[r2SCAN-L] Pt7Ag4 [C2/m] (remark: doubtful: it includes the strain energy of another functional's geometry): formation energy = -0.03 eV per atom
[vdW-DF] La3NOS2 [C2/m] (remark: doubtful: it includes the strain energy of another functional's geometry): formation energy = -2.62 eV per atom
[HSE06 hybrid DFT] Ti2NAs [R3m] (remark: doubtful: it includes the strain energy of another functional's geometry): formation energy = -1.37 eV per atom
[DFT-LDA] Ag2CdSiS4 [Pmn21]: formation energy = -0.54 eV per atom
[PBEsol+D3] Ba3SrPo4 [Pm-3m]: formation energy = -1.61 eV per atom
[optB88-vdW] Mg2Hf2SbAs [Cmcm] (remark: doubtful: it includes the strain energy of another functional's geometry): formation energy = -0.47 eV per atom
[HSE06 hybrid DFT] K4NiPdTe4 [C2/m] (remark: doubtful: it includes the strain energy of another functional's geometry): formation energy = -0.91 eV per atom
[DFT-LDA] ScInTe3 [Cmc21], 2D form, 1 monolayer (remark: doubtful: it includes the strain energy of another functional's geometry): formation energy = -0.73 eV per atom
[r2SCAN meta-GGA] TlAuI6 [C2/m]: formation energy = -0.39 eV per atom
[DFT (PBEsol)] NbCr5RuPd [Pmm2]: formation energy = 0.13 eV per atom
[r2SCAN-L] Sc2PTe2 [R-3m] (remark: doubtful: it includes the strain energy of another functional's geometry): formation energy = -1.24 eV per atom
[r2SCAN meta-GGA] Ga4AlAs5 [Imm2]: formation energy = -0.49 eV per atom
[r2SCAN meta-GGA] Sc3GaO [P63/mmc]: formation energy = -1.61 eV per atom
[r2SCAN+rVV10] Na3CrO4 [I-42m] (remark: doubtful: it includes the strain energy of another functional's geometry): formation energy = -1.99 eV per atom
[HSE06 hybrid DFT] TiCu4 [I4/m] (remark: doubtful: it includes the strain energy of another functional's geometry): formation energy = -0.03 eV per atom [expt.: TiCu4 (Pnma): formation enthalpy -27.65 kJ/mol (calorimetry)]
[r2SCAN meta-GGA] In5AlN3As3 [P31m]: formation energy = -0.09 eV per atom
[PET-OMat-S (machine-learned potential)] La2Sc2Ge2N [I4/mmm]: formation energy = -1.20 eV per atom
[PET-MAD-S 1.6 (machine-learned potential)] Ba3SrS2H4 [Cm]: formation energy = -1.36 eV per atom
[r2SCAN meta-GGA] CaLa3Pt2 [Pmc21]: formation energy = -0.88 eV per atom
[r2SCAN meta-GGA] ZrNb2Co4Ge4 [Immm]: formation energy = -0.41 eV per atom
[BEEF-vdW] ZrTi5N [Cm]: formation energy = -0.49 eV per atom
[WC] Al3GaBP5 [Cm] (remark: doubtful: it includes the strain energy of another functional's geometry): formation energy = -0.43 eV per atom
[HSE06+D3(BJ)] PtTa2S4Se2 [C2/m]: formation energy = -1.00 eV per atom
[PET-OMat-S (machine-learned potential)] MoAl5 [R32]: formation energy = -0.23 eV per atom